DFT results

With DFT (PBE), we obtain for As2 Pd2 Sr1 (I4/mmm, no. 139) a cell volume per atom of 20.5 Å³/atom.
With MACE-MPA-0 (machine-learned potential), we obtain for Al1 Bi1 Fe2 O6 (R3, no. 146) (+0.75% axial strain in the [0001] direction) a cell volume per atom of 11.5 Å³/atom.
With PET-OMAD-S (machine-learned potential), we obtain for Al1 C4 Si1 Ti6 (P-6m2, no. 187) (-3% axial strain in the [11-20] direction) a cell volume per atom of 11.9 Å³/atom.
With RPBE, we obtain for ZnTe (R3m) a cell volume per atom of 32.1 Å³/atom. Experiment gives ZnTe (F-43m) a volume of 28.22 Å³/atom (diffraction).
Calculations on C1 Cs2 O3 (P6_3/mcm, no. 193) with MACE-MPA-0 (machine-learned potential) yield a cell volume per atom of 21.7 Å³/atom. When C1 Cs2 O3 (P21/c) is measured, the volume is 21.21 Å³/atom (diffraction).
With DFT (LDA), we obtain for Ge1 Ru4 Si3 (R3, no. 146) a cell volume per atom of 13.0 Å³/atom.
Calculations on Ni1 Pd1 (Pm-3m, no. 221) with DFT (LDA) (remark: doubtful) yield a cell volume per atom of 12.2 Å³/atom.
With rigid-ion Morse (force field), we obtain for α-cristobalite SiO2 (P41212) a cell volume per atom of 13.3 Å³/atom. In the lab, SiO2 (P41212) shows a volume of 14.40 Å³/atom (338 K, diffraction).
Calculations on Y2CH2 (I-4m2, no. 119) with DFT (PBEsol) yield a cell volume per atom of 21.0 Å³/atom.
With DFT (PBE), we obtain for Pd3CuSn2 (Immm) a cell volume per atom of 17.9 Å³/atom.
With DFT (r2SCAN), we obtain for In3P2As (Pmm2) a cell volume per atom of 26.6 Å³/atom.
With MACE-MPA-0 (machine-learned potential), we obtain for Cd4 S2 Se1 Te1 (P3m1, no. 156) (ordered P3m1 structure with 40% unlike-atom pairs) a cell volume per atom of 29.8 Å³/atom.
Calculations on C2 Ca1 Cd1 O6 (R-3, no. 148) with PET-MAD-S 1.6 (machine-learned potential) yield a cell volume per atom of 11.9 Å³/atom.
With PBE+D3, we obtain for S1 Se1 Te2 Zn4 (Pmm2, no. 25) a cell volume per atom of 24.6 Å³/atom.
With PBE+D3(BJ), we obtain for Cd1 S2 Sn1 (R3m, no. 160) (+1.5% axial strain in the [1-100] direction) a cell volume per atom of 27.0 Å³/atom.
Calculations on Li2 S4 Sn1 Sr1 (I-42m, no. 121) (3 GPa) with DFT (r2SCAN) yield a cell volume per atom of 21.0 Å³/atom. Measurements on Li2 S4 Sn1 Sr1 (I-42m) at ambient pressure find a volume of 21.94 Å³/atom (296 K, diffraction).
Calculations on cuprite (Cu2O) with PW91 yield a cell volume per atom of 13.3 Å³/atom. As measured, it has a volume of 12.97 Å³/atom (diffraction).
With vdW-DF, we obtain for Br2 N2 Nb1 W1 (Cm, no. 8) a cell volume per atom of 18.6 Å³/atom.
Calculations on GaSb3Se3Te3 (Cm) with PBE+D3(BJ) yield a cell volume per atom of 29.8 Å³/atom.
With r2SCAN+D3(BJ), we obtain for Al1 Ga1 N2 (Cm, no. 8) a cell volume per atom of 10.8 Å³/atom.
With MACE-MPA-0 (machine-learned potential), we obtain for Al4 As3 P4 Sb3 (R3m, no. 160) a cell volume per atom of 25.9 Å³/atom.
With r2SCAN+D3(BJ), we obtain for As1 Bi1 S1 Te2 (R3m, no. 160) a cell volume per atom of 28.0 Å³/atom.
Calculations on Cu3 Ir1 (Cmmm, no. 65) (8 GPa) with DFT (PBEsol) yield a cell volume per atom of 12.0 Å³/atom.
Calculations on 4H-SiC ((0001) in-plane biaxial strain of -1.2%) with DFT (PBEsol) yield a cell volume per atom of 10.1 Å³/atom. In the lab, unstrained SiC (R3m) shows a volume of 10.33 Å³/atom (diffraction).